First-principles data

With PET-OMat-S (machine-learned potential), we obtain for α-Sn (No. 227) ((110) biaxial strain, ε = -1%) an average volume per atom of 36.4 Å^3/atom. When unstrained Sn (Fd-3m) is measured, the volume is 34.19 Å³/atom (diffraction).
Calculations on O1 Sr1 (No. 194) (starting from the wurtzite structure) with rigid-ion Morse (force field) yield an average volume per atom of 21.0 Å^3/atom. Experiment gives O1 Sr1 (Fm-3m) a volume of 17.18 Å³/atom (diffraction).
With HISS, we obtain for N2 Y3 (No. 166) an average volume per atom of 18.3 Å^3/atom.
Calculations on N3 Ta2 Zr1 (No. 194) with PBEsol yield an average volume per atom of 11.1 Å^3/atom.
Calculations on Hf5 Ta3 V4 (No. 107) with r2SCAN yield an average volume per atom of 18.2 Å^3/atom.
Calculations on SrZn2O3 (Immm) (-1.5% biaxial strain in the (001) plane) with r2SCAN yield an average volume per atom of 12.2 Å^3/atom.
Calculations on Ag3 Cu1 Ni1 (No. 8) (external pressure of 4 GPa) with r2SCAN yield an average volume per atom of 14.3 Å^3/atom.
With r2SCAN+D3(BJ), we obtain for δ-GaSe (uniaxial [11-20] strain of -1%) an average volume per atom of 24.4 Å^3/atom. Experimentally, unstrained GaSe (P63mc) has a volume of 24.41 Å³/atom (diffraction).
Calculations on Br3 I1 O4 Sc4 (No. 8) with HSE06+D3(BJ) yield an average volume per atom of 19.8 Å^3/atom.
Calculations on Li2RbPSe4 (I-42m) with r2SCAN+D4 yield an average volume per atom of 25.6 Å^3/atom.
With r2SCAN, we obtain for Pt2 S7 Sn1 Te1 Ti1 (No. 8) an average volume per atom of 22.0 Å^3/atom.
With WC, we obtain for In2 Li1 Rh1 (No. 225) an average volume per atom of 16.7 Å^3/atom.
With PET-OMAD-S (machine-learned potential), we obtain for AgAu2Al (Cm) an average volume per atom of 16.3 Å^3/atom.
Calculations on Mg2PbSiSb4 (I-4) (-0.8% biaxial strain in the (001) plane) with HSE06 yield an average volume per atom of 32.8 Å^3/atom.
With LDA, we obtain for Ca1 Ni3 Zn2 (No. 191) an average volume per atom of 13.7 Å^3/atom.
With HSE06, we obtain for Co1 Sb1 Zn1 (No. 216) an average volume per atom of 16.5 Å^3/atom.
Calculations on SnSiSe3 (R-3) with MACE-MPA-0 (machine-learned potential) yield an average volume per atom of 24.9 Å^3/atom.
With r2SCAN+D3(BJ), we obtain for Hf1 S4 Se2 Zr2 (No. 164) an average volume per atom of 23.5 Å^3/atom.
With r2SCAN, we obtain for Ag1 Sc1 Te2 (No. 164) an average volume per atom of 26.5 Å^3/atom.
Calculations on LiCu2VSe2S2 (P2) with PET-OMat-S (machine-learned potential) yield an average volume per atom of 22.7 Å^3/atom.
With r2SCAN+D3(BJ), we obtain for Hg1 I1 (No. 139) an average volume per atom of 40.3 Å^3/atom. Experiment gives it a volume of 34.92 Å³/atom (150 K, diffraction).
With PBEsol, we obtain for Cd5 S1 Se4 (No. 82) an average volume per atom of 27.4 Å^3/atom.
Calculations on Li2 Mg1 Si1 Te4 (No. 121) (uniaxial [100] strain of +2%) with PBEsol yield an average volume per atom of 29.7 Å^3/atom.
Calculations on Br2 Cl4 Rb2 Zr1 (No. 139) with PET-MAD-S 1.6+D3(BJ) (machine-learned potential) yield an average volume per atom of 30.2 Å^3/atom.
With EAM (force field), we obtain for Pt10PdAu (C2/m) an average volume per atom of 15.2 Å^3/atom.
Calculations on SnGe2Si5 (R3m) with optPBE-vdW yield an average volume per atom of 23.2 Å^3/atom.
Calculations on Ba1 Cu1 Ga1 (No. 187) with PBEsol yield an average volume per atom of 25.4 Å^3/atom.
Calculations on Sc2ZrGa (P4/mmm) with r2SCAN+SOC yield an average volume per atom of 21.3 Å^3/atom.
Calculations on Nb2W (I4/mmm) with LDA yield an average volume per atom of 16.5 Å^3/atom.
Calculations on Mo2 N1 (No. 194) with HSEsol yield an average volume per atom of 11.6 Å^3/atom. In the lab, Mo2 N1 (I41/amd) shows a volume of 11.76 Å³/atom (diffraction).
Calculations on Be3 Mg2 S4 Se1 (No. 44) with PBEsol yield an average volume per atom of 17.8 Å^3/atom.
With PBEsol, we obtain for ZnY2GeO6 (R-3) an average volume per atom of 11.1 Å^3/atom.